Computed values

## (2-1-11) Hf6CN2 surface (space group P-31m, #162)
DFT (r2SCAN) results
work function: 4.04 eV

## PrInO3 (praseodymium indium oxide) (space group Pnma, #62)
DD-RSH-CAM results
remark: 4f levels left out
calculated band gap: 5.25 eV

## K2In2B2P4O16(OH)2 (space group P-1)
DFT (r2SCAN) results
shear modulus: 27 GPa
Young's modulus: 71 GPa

## Te17Se12 (space group P1, #1)
hybrid DFT (HSE06) results
calculated least direct gap: 1.02 eV

## hcp Sc (space group P63/mmc, #194)
DFT (r2SCAN) results
energy of formation: 0.00 eV per atom

## HfNb2C3 (hafnium niobium carbide) (space group P-3m1, #164)
DFT (r2SCAN) results
shear modulus: 212 GPa
Young's modulus: 511 GPa

## TlTmTe2 (space group R-3m)
hybrid DFT (HSE06) results
remark: 4f levels left out
calculated least direct gap: 2.07 eV
calculated band gap with spin-orbit coupling: 0.85 eV

## NiC2O4 (space group P21/c, #14)
r²SCAN+U results
energy of formation: -1.30 eV per atom
expt.: formation enthalpy = -857.1 kJ/mol (National Bureau of Standards tables' recommended value)

## ordered Mg0.8Hg0.2S (space group R3m, #160)
DFT (r2SCAN) results
electronic permittivity by r2SCAN: 4.47

## GdCu2O4 (space group C2/c), (111) surface
DFT (r2SCAN) results
remark: on (111), with the saddle 0.29 eV below the gas
barrier to splitting gaseous H2 in r2SCAN: 0 eV

## (11-2) Au(NO2)(NO3)4 surface (space group P21/c, #14)
r²SCAN+rVV10 results
surface energy: 0.27 J/m²

## Ti8ON7 (space group Fm-3m, #225)
DFT (r2SCAN) results
shear modulus: 187 GPa
Young's modulus: 459 GPa

## D019 Ti3Al
DFT (r2SCAN) results
shear modulus: 65 GPa
Young's modulus: 166 GPa
expt.: shear modulus = 59 GPa, Young's modulus = 145 GPa (polycrystal, 298 K, stoichiometric binary)

## (010) Li2MgSiSe4 surface (space group Pmn21, #31)
band alignment in G0W0 (on r²SCAN's bands) results
ionisation energy by G0W0: 7.16 eV
electron affinity by G0W0: 2.72 eV

## Li2Se2 (lithium selenide) (space group P-1, #2), interstitial hydrogen
r²SCAN, against HSE06's band edges results
defect's donor level, below the conduction-band bottom: 0.70 eV
defect's deepest level, from the nearer band edge: 0.70 eV
defect's acceptor level, above the valence-band top: 0.85 eV
formation energy of interstitial H⁺ at the valence-band top: 0.85 eV

## Zr3Cu3O (zirconium copper oxide) (space group Fd-3m, #227), (211) facet
DFT (r2SCAN) results
surface energy: 1.77 J/m²